| Formula | Symmetry | Case | Method | Result | lab value |
|---|---|---|---|---|---|
| Fe8NbHf3 | P3m1 | [0001] axis strained uniaxially by +1.6% | DFT (PBE) | DOS within ~0.4 eV of E_F 1.023 states/eV per atom; degree of spin polarisation around E_F -7.67 %; largest atomic spin magnetic moment 1.794 Bohr magnetons; strain-induced change in total energy 2.546 meV atom⁻¹; uniaxial stress (+ tensile, − compressive) 3.706 GPa | - |
| Pd3YN2I2 | Cc | - | r2SCAN meta-GGA | DOS within ~0.4 eV of E_F 0.358 states/eV per atom | - |
| CuBr2 | C2/m | - | PBE+D3(BJ) | volume per atom 24.5 Å^3/atom | volume 25.58 Å³/atom (293 K, diffraction) |
| Hg2Zn2S2TeSe | Pm | - | DFT (PBE) | ΔH_f -0.37 eV/atom | - |